Calculated properties

LiNa2P [P63/mmc, hexagonal] | r2SCAN+rVV10 | average volume per atom: 20 Å3/atom
ordered ZnTe0.2Se0.8 [I-4, tetragonal] | r2SCAN+rVV10 | average volume per atom: 23 Å3/atom
GeTe2 [P-3m1, trigonal] | r2SCAN+rVV10 | average volume per atom: 27 Å3/atom
As2BaMn2 [I4/mmm, tetragonal] | DFT-r2SCAN | average volume per atom: 23 Å3/atom
Ba4Bi2O9 [P-1, triclinic] | DFT-r2SCAN | average volume per atom: 18 Å3/atom
Mn2Pd3Sn [C2/m, monoclinic] | DFT-r2SCAN | average volume per atom: 16 Å3/atom
Ag3PS4 [I-42m, tetragonal] | DFT-HSE06 | average volume per atom: 22 Å3/atom [measured: Ag3PS4 (Pmn21): volume 21.32 Å³/atom (diffraction)]
BiSbTe3 [R3m, rhombohedral] | r2SCAN+rVV10 | average volume per atom: 34 Å3/atom